{"formula": "TaPtCoZn", "sg": "F-43m, no. 216", "xc": "DFT (PBEsol)", "remark": "not the ground state", "formation energy [eV/atom]": -0.33}
{"formula": "TaPdNi2", "sg": "P4/mmm", "case": "on the lattice of TaFeNi2", "xc": "DFT (PBEsol)", "density of states within about 0.2 eV of the Fermi level [states/eV per atom]": 1.505, "mean Fermi velocity [10⁵ m/s]": 1.998, "largest spin moment on one atom [μB]": 0.000}
{"formula": "NaLiNb2Te4", "sg": "P-3m1", "xc": "PET-OMat-S (machine-learned potential)", "bulk modulus [GPa]": 51}
{"formula": "BaAl2ZrO6", "sg": "R32, no. 155", "xc": "WC", "hole mass (harmonic mean over directions) [m_e]": 1.027}
{"formula": "Cs2Cu2HfTe4", "sg": "C222, no. 21", "xc": "MACE-MPA-0 (machine-learned potential)", "formation energy [eV/atom]": -0.70}
{"formula": "SnGeS2Se2", "sg": "Cm", "case": "-1% biaxial strain in the (100) plane", "xc": "r²SCAN+D3(BJ)", "hole mass (harmonic mean over directions) [m_e]": 0.600, "energy relative to the unstrained cell [meV/atom]": 2.516, "mean in-plane stress, positive in tension [GPa]": -1.716}
{"formula": "cesium silver bismuth chloride", "sg": "P4/mmm, no. 123", "case": "P4/mmm ordering, 33% unlike pairs", "experimental value": "Cs2AgBiCl6 (Fm-3m): volume 31.43 Å³/atom (293 K, diffraction)", "xc": "DFT (PBEsol)", "volume [Å³/atom]": 31.3}
{"formula": "Ta6PdPt", "sg": "Pm-3", "xc": "hybrid DFT (HSE06)", "calculated band gap [eV]": 0.00}
{"formula": "MnRh2Al", "sg": "P4/mmm, no. 123", "xc": "EV93", "net magnetic moment [μB/atom]": 1.03}
{"formula": "Na2InBiCl6", "sg": "R3, no. 146", "xc": "optB86b-vdW", "calculated band gap [eV]": 3.05}
{"formula": "Ru9Pt", "sg": "P-6m2, no. 187", "xc": "SevenNet-0 (machine-learned potential)", "shear modulus (Hill average) [GPa]": 34.91, "Young's modulus (Hill average) [GPa]": 100.6, "elastic constant C11 [GPa]": 315.4, "elastic constant C12 [GPa]": 265.9, "elastic constant C13 [GPa]": 251.9, "elastic constant C33 [GPa]": 412.6}
{"formula": "Hf3Ti3CoSb2", "sg": "P-62m, no. 189", "case": "in the unit cell of Hf3Zr3CoSb2", "xc": "DFT (PBEsol)", "density of states within about 0.2 eV of the Fermi level [states/eV per atom]": 0.865, "shear modulus (Hill average) [GPa]": 54.34, "Young's modulus (Hill average) [GPa]": 135.0, "elastic constant C11 [GPa]": 169.2, "elastic constant C12 [GPa]": 73.82, "elastic constant C13 [GPa]": 42.63}
{"formula": "K2SrMnV2O8", "sg": "P-3m1, no. 164", "xc": "hybrid DFT (HSE06)", "density [g/cm³]": 3.697, "mean distance to the nearest neighbour [Å]": 1.917, "lattice constant a [Å]": 5.684, "lattice constant c [Å]": 7.232, "mean distance from the Sr site to its 6 nearest neighbours [Å]": 2.749}
{"formula": "rock-salt YN", "sg": "Fm-3m", "experimental value": "band gap 1.5 eV", "xc": "QSGW", "calculated band gap [eV]": 1.37}
{"formula": "MoO3", "sg": "Cmcm", "case": "+2% uniaxial strain along [100], other dimensions held", "xc": "r²SCAN+rVV10", "mean distance to the nearest neighbour [Å]": 1.801, "shortest distance from O to its first shell of neighbours [Å]": 1.668, "longest distance from O to its first shell of neighbours [Å]": 1.938}
{"formula": "Bi6GeTe3Se2", "sg": "C2/m, no. 12", "xc": "DFT (LDA)", "remark": "doubtful: it includes the strain energy of another functional's geometry", "formation energy [eV/atom]": -0.09}